DFT results

compound, symmetry, theory, result, observed
MgGa2Te4, Pc, HSE06 hybrid DFT, theoretical smallest valence-to-conduction band separation at the same k-point 2.32 eV, -
cubic Na3PSe4, I-43m, HSE06 hybrid DFT, theoretical band gap 2.09 eV, -
cubic Rb2GeF6, -, PBE0, volume 18.1 Å^3/atom, Rb2GeF6 (P63mc): volume = 16.35 Å³/atom (diffraction)
Rh2CrGe, Fm-3m, DFT (PBE), mass per unit volume 9.78 g/cm³; signed distance to the hull of all other phases (positive above) 91 meV atom⁻¹; E_coh per atom 5.10 eV atom⁻¹; density of states at the Fermi level 0.67 per eV per atom, -